First-principles data

Rh2S3 (space group Pbcn), at the r2SCAN geometry by G0W0 from r2SCAN -> theoretical band gap 0.76 eV; vs measured: band gap 0.8 eV (300 K, thermal activation)
Br2Gd2Ge (space group P-3m1) by r2SCAN+SOC -> magnetocrystalline anisotropy constant 0.0018 MJ/m³, magnetic anisotropy energy (MAE) 0.0008 meV per magnetic atom
CoGa2Hf6 (space group P-62m) by DFT-r2SCAN -> N(EF) 1.07 per eV per atom
La4Mn6O19 (space group I23) by DFT-HSE06 -> theoretical band gap 0.34 eV